HfWO4 (space group P4/nmm), -1% biaxial strain in the (001) plane | PET-OMat-S (machine-learned potential) | strain energy per atom 4.082 meV/atom | mean in-plane stress σ_∥ (positive = tensile) -6.153 GPa
PtLi7 (space group Fm-3m), +2% (001) biaxial strain | r2SCAN meta-GGA (remark: doubtful) | volume per atom 15.5 Å^3/atom
Ti2AlC MAX phase (space group P6_3/mmc), +4.5% (10-10) biaxial strain | PBEsol+DMFT | maximum PM-phase persistent d-shell moment 0.070 μB | max. instantaneous d moment 1.553 μB | quasiparticle mass enhancement 1.115
HfZr5GaSb2 (space group Amm2) | DFT-LDA | mean density of states in a window of roughly ±0.2 eV centred on E_F 0.357 states/eV per atom
Ru3Zn (space group Imm2) | rMS-RPBEl | mean density of states in a window of roughly ±0.2 eV centred on E_F 0.968 states/eV per atom | average Fermi velocity 3.026 10⁵ m/s
mercury selenide (HgSe) (space group P3_221), +1.6% uniaxial deformation along [1-100] | r2SCAN meta-GGA | strain energy per atom 0.362 meV/atom | uniaxial stress (tension positive) 0.281 GPa
L10-ordered FeAu | RPA@PBEsol (remark: doubtful: it includes the strain energy of another functional's geometry) | ΔH_f 0.05 eV atom⁻¹
A15 Ti3Ir, -1% uniaxial deformation along [001] | DFT (PBEsol) | volume per atom 15.2 Å^3/atom [lab value: unstrained Ti3Ir (Pm-3n): volume = 15.64 Å³/atom (diffraction)]
Ga6AlAsSb6 (space group R3m) | PET-OMAD-S (machine-learned potential) | G_Hill 27.44 GPa | modulus of elasticity (Hill average) 69.66 GPa | elastic modulus C11 91.61 GPa | elastic modulus C12 31.66 GPa | elastic modulus C13 26.63 GPa | elastic modulus C33 100.4 GPa
orthorhombic barium metasilicate, -1.2% (100) biaxial strain | M05 | calculated band-gap energy 7.69 eV
CsPbI3 (space group Cmcm), on the lattice of TlPbI3 | DFT (PBEsol) | average electron effective mass 0.41 m_0
YGeTaO6 (space group P4_2nm) | DFT (PBEsol) | ΔH_f -2.72 eV atom⁻¹
Ta5C4N (space group R-3m) | DFT (PBEsol) | ΔH_f -0.77 eV atom⁻¹
MnFe4Al3 (space group P4/mmm), +1% uniaxial deformation along [001] | PET-OMat-S (machine-learned potential) | strain energy per atom 0.495 meV/atom | uniaxial stress (tension positive) 1.409 GPa
Sr2Fe2O5 (space group Pbcm) | r2SCAN meta-GGA | longest O bond length in the first coordination shell 1.955 Å
IrNTe (space group P2_1/c) | vdW-DF2 | average electron effective mass 0.62 m_0
Y2FePt3Si4 (space group P-4m2) | DFT-LDA (remark: doubtful: it includes the strain energy of another functional's geometry) | ΔH_f -1.07 eV atom⁻¹
WMoN2 (space group P-6m2) | DFT-LDA (remark: doubtful: it includes the strain energy of another functional's geometry) | ΔH_f -0.66 eV atom⁻¹
Y2AsSb (space group P4/mmm) | SevenNet-0 (machine-learned potential) (remark: without LO-TO splitting) | highest phonon wavenumber at q = 0 (without LO–TO splitting) 162 cm^-1
SnIrF6 (space group R-3), using the PbIrF6 cell parameters | r2SCAN meta-GGA | mean NN distance 2.049 Å | Sn-site bond length averaged over the 6 nearest neighbours 2.175 Å
Ti7Te (space group Fm-3m), under an applied pressure of 12 GPa | PBEsol+DMFT | maximum PM-phase persistent d-shell moment 0.287 μB | max. instantaneous d moment 1.686 μB | quasiparticle mass enhancement 1.209
Nb2SSeTe2 (space group P3m1) | rev-vdW-DF2 | volume per atom 23.7 Å^3/atom
zinc hexafluorotitanate (ZnTiF6) (space group Fm-3m), under an applied pressure of 4 GPa | GW (G₀W₀@r2SCAN) | calculated lowest direct bandgap 8.669 eV
NbAu3 (space group Pmmn) | r2SCAN meta-GGA | θ_D from elastic constants 247.8 K